Calculated properties

crystal	space group	system	functional	remark	result	lab value
AlB₄N₄P	R3m	Si_B (site 4 of 4), substituted fraction x = 1/16	DFT-PBE	-	cell length a 2.819 angstrom; lattice parameter c 35.59 angstrom; d_avg (doped site to nearest atom) 1.707 angstrom; relative change in volume per atom 1.797 %	-
Zr2NiZnAl2	C2/m	-	DFT-PBEsol	-	electronic DOS in a window of about ±0.2 eV centered on the Fermi energy 0.737 states/eV per atom	-
BaFe2S4	I4/m	(100) surface, 7.3 Å film	RPBE	doubtful	vacuum work function 4.40 eV	-
GaBSb₂	P-4m2	Bᵢ⁰, supercell of 32 atoms	DFT-HSE06	-	total magnetization of the cell 0.999 μ_B; largest local spin magnetic moment μ_spin 0.136 μ_B	-
In2GaS4	P3m1	-	PBE+D3(BJ)	-	cell length a 3.921 angstrom; lattice parameter c 12.56 angstrom; volumetric mass density 4.246 g/cm³; average nearest-neighbor distance ⟨dNN⟩ 2.456 angstrom; average layer spacing d_avg 12.56 angstrom	-
intermetallic FeCoNi	P3m1	-	DFT-PBEsol	-	longitudinal wave speed cL in a polycrystal 5.687 km s⁻¹; polycrystalline transverse sound velocity 2.681 km s⁻¹; Debye temperature (elastic) 408.2 K	-
Zn2SeTe	R3m	-	HSE06@PBE	-	computed band gap 1.40 eV	ZnSe0.5Te0.5 (alloy, F-43m): band gap 2.3 eV
ordered Zr₀.₅Ti₀.₅O₂	C2/m	(001) face, 7.2 Å slab	DFT (LDA)	doubtful: it includes the strain energy of another functional's geometry	surface formation energy 1.72 J/m2	-
GaAl4P4As	R3m	(11-20) surface, 3.9 Å film	DFT-PBEsol	-	electron affinity 3.85 eV	-
fcc Pd	-	(111) face, 20.5 Å slab	DFT-PBEsol	-	vacuum work function 5.37 eV	work function 5.55 eV ((111) face)
Pd2GeSi	Pmc21	(010) surface, 18.8 Å film	optB86b-vdW	-	vacuum work function 4.51 eV	-
ZrTiSi4	C2/m	(001) surface, 21.7 Å film	DFT-PBEsol	-	vacuum work function 4.24 eV	-
MgCdZnO3	P21/m	(100) surface, 11.0 Å film	DFT-r2SCAN	-	computed band gap 0.00 eV	-
intermetallic Fe₃CoNi₃	Imm2	-	MEAM (force field)	-	shear modulus (VRH average) 69.13 GPa; E_Hill 184.3 GPa	-
ordered MoSe₁.₅Te₀.₅	Pmc2₁	isolated sheet, 1-layer slab	PET-MAD-S 1.6+D3(BJ) (machine-learned potential)	-	cleavage energy 0.43 J/m2	-
potassium vanadium hydride KVH₃	Pm-3m	-	RPBE	-	largest local spin magnetic moment μ_spin 2.540 μ_B	-
orthorhombic PbF₂	-	-	DFT-PBE	-	computed band gap 4.34 eV	PbF2 (phase not stated): band gap 5.8 eV (300 K)
ordered Ga₀.₇₅Al₀.₂₅P	Amm2	V_P⁰ (next to 4 Ga), relative to the pure elements, supercell of 32 atoms	PET-OMat-S (machine-learned potential)	-	E_form 3.13 eV	-
Hf₂Ti₂C₃N	R3m	-	PET-OMAD-S (machine-learned potential)	-	shear modulus (VRH average) 169.5 GPa; E_Hill 411.8 GPa; C11 460.6 GPa; C12 128.5 GPa; C13 136.8 GPa; C33 436.9 GPa	-
niobium vanadium silicide Nb₂VSi₆	C222	(001) face, 6.5 Å slab	DFT-r2SCAN	-	electronic DOS in a window of about ±0.2 eV centered on the Fermi energy 0.858 states/eV per atom	-
yttrium scandium nitride YScN₂	P4/mmm	(110) face, 9.5 Å slab	WC	-	electron affinity 2.90 eV	-
ScGaN2	P3m1	(11-20) surface, 5.0 Å film	DFT-PBEsol	-	valence band maximum below the vacuum level 4.48 eV	-
3C-SiC	F-43m	Sb substituting for Si, 1 in 16	DFT-PBE	-	computed largest gap near EF 1.373 eV; computed HOMO-LUMO gap 0.000 eV	undoped SiC (3C, F-43m): band gap 2.39 eV (298 K)
alpha-YAl₃	-	Al_Y⁰, supercell of 24 atoms	DFT-PBE	-	electronic DOS in a window of about ±0.4 eV centered on the Fermi energy 0.350 states/eV per atom	-
hexagonal CdS	-	(11-20) face, 4.2 Å slab	DFT-PBE	-	electron affinity 3.83 eV	CdS (P63mc): electron affinity 4.5 eV
InGa₂As₂Bi	P3m1	Sn_Bi, substituted fraction x = 1/4	DFT-PBEsol	doubtful: it includes the strain energy of another functional's geometry	energy of substitution -0.24 eV	-
chalcopyrite AgGaS₂	-	-	HSE06@PBE	-	computed direct gap Eg,dir 2.034 eV	band gap 2.67 eV
B₂NP	R3m	-	DFT-HSE06	-	computed direct gap Eg,dir 2.279 eV	-
intermetallic Ni₃Zn₂Ga	P4/mmm	-	DFT (LDA)	-	electronic DOS in a window of about ±0.2 eV centered on the Fermi energy 0.521 states/eV per atom	-
ordered In₀.₄Ga₀.₂Al₀.₄As	Cm	(010) face, 8.3 Å slab	HSE06@PBE	-	computed direct gap Eg,dir 1.982 eV	-
Al2Ge2O7	C2/c	(001) surface, 13.7 Å film	DFT-PBE	-	computed band gap 3.44 eV	-
ordered MoSeTe₀.₂₅S₀.₇₅	-	isolated sheet	SevenNet-l3i5 (machine-learned potential)	-	formation enthalpy -0.59 eV/atom	-